First-principles data

[r2SCAN+rVV10] AlB2As3 (P3m1): volume per atom = 17.2 Å^3/atom
[r2SCAN+SOC] MoRu (P-6m2), biaxially strained by +1.2% in the (0001) plane: volume per atom = 14.8 Å^3/atom
[DFT (PBE)] La2Zn3Sb4 (P-43m), under 1 GPa pressure: volume per atom = 36.3 Å^3/atom
[PBE+D3(BJ)] wurtzite aluminum nitride, -2.4% uniaxial strain parallel to [11-20]: volume per atom = 10.3 Å^3/atom; vs experiment: unstrained AlN (P63mc): volume = 10.43 Å³/atom (diffraction)
[DFT (PBEsol)] In3BP4 (P-43m), under 2 GPa pressure: volume per atom = 20.7 Å^3/atom
[DFT (r2SCAN)] RuIrO4 (P-42_1m): volume per atom = 10.6 Å^3/atom
[GFN1-xTB (tight binding)] SnSi9 (R3m): volume per atom = 22.8 Å^3/atom
[DFT (PBEsol)] InAu3O2 (R-3m): volume per atom = 18.8 Å^3/atom
[rev-vdW-DF2] h-BN (P63/mmc), -4.5% biaxial strain in the (0001) plane: volume per atom = 8.1 Å^3/atom; vs experiment: unstrained BN (P63/mmc): volume = 9.04 Å³/atom (diffraction)
[DFT (PBE)] WSiC2 (P6_3mc), -4.5% uniaxial strain parallel to [0001]: volume per atom = 11.5 Å^3/atom
[DFT (PBEsol)] Sn5Ge6Si3 (R3m): volume per atom = 26.2 Å^3/atom
[DFT-LDA] ordered BaZr0.5Ti0.5O3 (P4/mmm): volume per atom = 13.3 Å^3/atom
[DFT (PBEsol)] Ta2Nb3C5 (Immm), +1.5% uniaxial strain along [100]: volume per atom = 11.1 Å^3/atom
[PET-MAD-S 1.6 (machine-learned potential)] ordered TiVSi1.5Ge0.5 (Pm): volume per atom = 14.2 Å^3/atom
[r2SCAN+rVV10] Ti2CN (R-3m), under 2.5 GPa pressure: volume per atom = 9.7 Å^3/atom
[DFT (PBEsol)] Ge2Sb2Se5 (Cm), +1.6% biaxial strain in the (010) plane: volume per atom = 25.9 Å^3/atom
[PBE+D3(BJ)] TiW2MoS8 (P3m1), -1.5% uniaxial strain parallel to [11-20]: volume per atom = 17.4 Å^3/atom
[DFT (r2SCAN)] InScO3 (Pm-3m): volume per atom = 13.0 Å^3/atom
[GFN1-xTB (tight binding)] ordered W0.5Mo0.5S1.5Se0.5 (P3m1) (remark: doubtful: it relaxed to a cell whose proportions differ from the given one's by over 8%): volume per atom = 17.7 Å^3/atom
[DFT (PBEsol)] ordered GaAs0.75Sb0.25 (Cm), biaxially strained by +1% in the (001) plane: volume per atom = 24.4 Å^3/atom
[DFT (PBE)] Ba2FeTaO6 (P4/mmm), spins alternating (100) planes: volume per atom = 13.9 Å^3/atom
[PBE+D3(BJ)] Cd2Zr2P3Cl3 (C2/m), +3% uniaxial strain parallel to [001]: volume per atom = 22.5 Å^3/atom
[DFT (PBEsol)] cubic strontium stannate (Pm-3m), under 7.5 GPa pressure: volume per atom = 13.1 Å^3/atom; vs experiment: SrSnO3 (Pnma) at ambient pressure: volume = 13.13 Å³/atom (diffraction)
[CHGNet 0.3.0 (machine-learned potential)] NiAs2O4 (P4_2/mbc): volume per atom = 14.6 Å^3/atom